formula	symmetry	system	method	remark	result	expt.
CsRb2AsO4	I-42m, no. 121	-	DFT (PBEsol)	-	formation enthalpy -1.69 eV per atom	-
Au2InBi2	P21/m, no. 11	-	DFT (PBEsol)	-	lattice constant a 5.797 Å; cell parameter along the b axis 4.515 Å; c-axis lattice parameter 9.804 Å; ρ 11.99 g/cm³; mean nearest-neighbor separation 2.819 Å; conventional unit cell angle β 90.50 deg	-
Mo2S2SeTe	P3m1	-3% biaxial strain in the (0001) plane	DFT-LDA	-	volume per atom 18.4 Å^3/atom	-
LuHgPb	P63/mmc, no. 194	-	DFT (PBEsol)	doubtful	electronic density of states near the Fermi level (within about 0.2 eV) 0.343 states/eV per atom	-
C9H8BrNO	P-1, no. 2	-	HSE06+D3(BJ)	-	calculated bandgap energy 4.07 eV	-
tin(IV) selenide	P21/c, no. 14	-	r²SCAN+D3(BJ)	-	formation enthalpy -0.35 eV per atom	SnSe2 (P-3m1): formation enthalpy -124.7 kJ/mol (298 K)
Zr4N3	Cmmm, no. 65	-1.2% biaxial strain in the (001) plane	DFT (r2SCAN)	-	electronic density of states near the Fermi level (within about 0.2 eV) 0.372 states/eV per atom; strain-induced change in total energy 5.652 meV per atom; mean in-plane normal stress in the tension-positive convention -5.172 GPa	-
C14H12F4Br2N2	P21/c, no. 14	-	r²SCAN+D3(BJ)	doubtful: the cell isn't fully relaxed	m_e* 2.70 m_e	-
MnNi5Ag6	Immm, no. 71	-	DFT (r2SCAN)	-	volume per atom 14.2 Å^3/atom	-
Cd2Mn2SeTe3	P3m1	on the lattice of Cd2Zn2SeTe3	PBEsol+DMFT	-	maximum dynamically screened moment of a d shell in the paramagnetic state 4.828 Bohr magnetons; highest instantaneous on-site magnetic moment of the d electrons 4.846 Bohr magnetons	-
Mo3Ag	Pm-3n	-	WC	-	electronic density of states near the Fermi level (within about 0.2 eV) 0.803 states/eV per atom	-
α-GeSe	Pnma	+0.75% uniaxial strain along [010]	rev-vdW-DF2	-	m_e* 0.23 m_e	-
Bi4SSeTe4	Cm, no. 8	-	r²SCAN+rVV10	-	directionally averaged hole effective mass (harmonic mean) 0.284 m_e	-
Sc2MnRuCo4C2	I4/mmm	-	DFT (r2SCAN)	-	volume per atom 11.8 Å^3/atom	-
BaCrF6	Fm-3m, no. 225	-	DFT (PBEsol)	-	electronic density of states near the Fermi level (within about 0.2 eV) 0.997 states/eV per atom; spin polarization near E_F 100 %; Hill shear modulus 15.46 GPa; Young's modulus (Voigt–Reuss–Hill average) 41.69 GPa; C11 114.0 GPa; C12 11.84 GPa	-
HgMg2S2Te	P3m1, no. 156	-	r²SCAN-L	doubtful: it includes the strain energy of another functional's geometry	formation enthalpy -0.95 eV per atom	-
K3Ca2F7	I4/mmm, no. 139	-	DFT (r2SCAN)	-	median energy of optical excitations 15.59 eV	-
Au2CdGeS3Se	Cm, no. 8	-	BLYP	doubtful: it includes the strain energy of another functional's geometry	formation enthalpy -0.18 eV per atom	-
CS2	P42/mnm	-	r²SCAN+D3(BJ)	-	volume per atom 26.9 Å^3/atom	-
Ta5W4Mo	P4/mmm	+3% uniaxial strain along [110], other dimensions held	EAM (force field)	-	strain-induced change in total energy 16.93 meV per atom; axial stress under uniaxial loading (tensile positive) 10.49 GPa	-
Mn2IrCo2PdGa2	P-4m2, no. 115	-1.2% biaxial strain in the (001) plane	PET-OMat-S (machine-learned potential)	-	strain-induced change in total energy 1.962 meV per atom; mean in-plane normal stress in the tension-positive convention -1.924 GPa	-
carbon ditelluride	Pbcn, no. 60	at 0.5 GPa	rVV10	without LO-TO splitting	maximum zone-center phonon frequency (no LO-TO splitting) 1058 1/cm	-
MnVSe3	P21/m, no. 11	+0.75% biaxial strain in the (001) plane	DFT (r2SCAN)	-	highest spin moment of any atom 3.817 Bohr magnetons	-
SrC2	P-1	started as P-1 (form 2)	MACE-MPA-0+D3(BJ) (machine-learned potential)	-	volume per atom 18.5 Å^3/atom	SrC2 (I4/mmm): volume 19.09 Å³/atom (diffraction)